Computed values

formula	symmetry	case	method	remark	result	experimental value
H₅IrSr₂	I4mm, tetragonal	-	DFT (LDA)	-	wavenumber of the lowest-lying optical phonon at the Brillouin zone centre (negative if imaginary) 114.9 1/cm	-
AgF₂H	P6₃/mmc, hexagonal	-	r2SCAN+D3(BJ)	-	wavenumber of the lowest-lying optical phonon at the Brillouin zone centre (negative if imaginary) 11.67 1/cm; average high-frequency dielectric constant 2.319; long-wavelength refractive index n_∞ averaged over polarisation directions 1.523; signed birefringence (n_ε − n_ω) 0.032	-
F₆HfTa	Fm-3m, cubic	-	hybrid DFT (HSE06)	doubtful: a missing or small moment may come from starting with too little spin, or none	wavenumber of the lowest-lying optical phonon at the Brillouin zone centre (negative if imaginary) -1156 1/cm	-
AuCu₂La	P4/mmm, tetragonal	at the lattice parameters of LaPd₂Au	PET-OMAD-S (machine-learned potential)	-	wavenumber of the lowest-lying optical phonon at the Brillouin zone centre (negative if imaginary) -92.22 1/cm	-
chalcopyrite copper indium telluride	-	-	DFT (r2SCAN)	-	wavenumber of the lowest-lying optical phonon at the Brillouin zone centre (negative if imaginary) 51.25 1/cm; lattice thermal conductivity at 300 K, averaged over x, y and z 7.791 W/mK; κ_L perpendicular to c at 300 K 7.782 W/mK; lattice thermal conductivity κ_L along c at 300 K 7.808 W/mK; direction-averaged lattice contribution to the thermal conductivity at 300 K with every element isotopically pure 7.888 W/mK	thermal conductivity 4.9 W/(m K) (chalcopyrite, 300 K), thermal conductivity 5.5 W/(m K) (polycrystal, 300 K)
Al₃As₂Bi₅In₄	R3m, rhombohedral	at the lattice parameters of In₄Al₃As₂Sb₅	DFT-PBEsol	-	wavenumber of the lowest-lying optical phonon at the Brillouin zone centre (negative if imaginary) 10.88 1/cm	-
ZrMo2O8	Pmn21	-0.8% biaxial strain in the (001) plane	DFT (r2SCAN)	-	wavenumber of the lowest-lying optical phonon at the Brillouin zone centre (negative if imaginary) 21.51 1/cm; average high-frequency dielectric constant 3.484; long-wavelength refractive index n_∞ averaged over polarisation directions 1.867	-
C₂CrNb	Pmm2, orthorhombic	-	DFT-PBEsol	-	wavenumber of the lowest-lying optical phonon at the Brillouin zone centre (negative if imaginary) 224.8 1/cm	-
F₇InLaLu	Amm2, orthorhombic	-	DFT-PBEsol	-	wavenumber of the lowest-lying optical phonon at the Brillouin zone centre (negative if imaginary) -62.41 1/cm; average high-frequency dielectric constant 2.666; long-wavelength refractive index n_∞ averaged over polarisation directions 1.633	-
Ir₂Mg₄Sc₃Y	Amm2, orthorhombic	-	DFT (r2SCAN)	-	wavenumber of the lowest-lying optical phonon at the Brillouin zone centre (negative if imaginary) 88.64 1/cm	-
Au₂CaMg₂	I4/mmm, tetragonal	-	DFT-PBEsol	-	wavenumber of the lowest-lying optical phonon at the Brillouin zone centre (negative if imaginary) 68.18 1/cm; e-ph resistivity at 300 K (I ∥ ab) 9.227 uOhm cm; phonon contribution to the c-axis resistivity at 300 K 7.550 uOhm cm; electron-phonon coupling strength λ 0.281; mean free path of electrons at 300 K 14.45 nm	-
BaO₂Sc₂	I4/mmm, tetragonal	-	BLYP	-	wavenumber of the lowest-lying optical phonon at the Brillouin zone centre (negative if imaginary) 44.15 1/cm	-
L-FMg₂N	-	-	DFT-PBEsol	-	wavenumber of the lowest-lying optical phonon at the Brillouin zone centre (negative if imaginary) 114.8 1/cm; lattice thermal conductivity at 300 K, averaged over x, y and z 15.57 W/mK; κ_L perpendicular to c at 300 K 17.42 W/mK; lattice thermal conductivity κ_L along c at 300 K 11.86 W/mK; direction-averaged lattice contribution to the thermal conductivity at 300 K with every element isotopically pure 15.88 W/mK	-
CScY	P2/m, monoclinic	uniaxial strain ∥ [010]: +2.4%, transverse dimensions constant	DFT (r2SCAN)	-	wavenumber of the lowest-lying optical phonon at the Brillouin zone centre (negative if imaginary) 120.1 1/cm	-
CoMn₂Zn	P4mm, tetragonal	-0.75% (100) biaxial strain	DFT (r2SCAN)	-	wavenumber of the lowest-lying optical phonon at the Brillouin zone centre (negative if imaginary) 167.2 1/cm	-
C₄Nb₂SiTi	P3m1, trigonal	-	PET-OMat-S (machine-learned potential)	-	wavenumber of the lowest-lying optical phonon at the Brillouin zone centre (negative if imaginary) 77.86 1/cm	-
Cd₅SeTe₄	I-4, tetragonal	-	DFT-PBEsol	-	wavenumber of the lowest-lying optical phonon at the Brillouin zone centre (negative if imaginary) 40.54 1/cm	-
Fe₂Ge₂La	I4/mmm, tetragonal	uniaxial strain ∥ [100]: +1.6%, transverse dimensions constant	hybrid DFT (HSE06)	-	wavenumber of the lowest-lying optical phonon at the Brillouin zone centre (negative if imaginary) 102.0 1/cm	-
tetragonal YC2	I4/mmm	+1% biaxial strain in the (001) plane	HISS	-	wavenumber of the lowest-lying optical phonon at the Brillouin zone centre (negative if imaginary) 320.4 1/cm	-
Hf₂S₂Se₄Sn	P3m1, trigonal	-3% (0001) biaxial strain	r2SCAN+D3(BJ)	-	wavenumber of the lowest-lying optical phonon at the Brillouin zone centre (negative if imaginary) 17.78 1/cm	-
CuAl2-type NiTa₂	I4/mcm, tetragonal	-	BEEF-vdW	-	wavenumber of the lowest-lying optical phonon at the Brillouin zone centre (negative if imaginary) 70.54 1/cm	-
Cl₂SeZn₂	P-3m1, trigonal	-	r2SCAN+D3(BJ)	-	wavenumber of the lowest-lying optical phonon at the Brillouin zone centre (negative if imaginary) 67.56 1/cm	-
Zn3V2O8	P-1	-	HISS	-	wavenumber of the lowest-lying optical phonon at the Brillouin zone centre (negative if imaginary) 72.60 1/cm	-
Cl₄CsK₃	Cmmm, orthorhombic	-	r2SCAN+D4	-	wavenumber of the lowest-lying optical phonon at the Brillouin zone centre (negative if imaginary) 44.62 1/cm; average high-frequency dielectric constant 2.291; long-wavelength refractive index n_∞ averaged over polarisation directions 1.514	-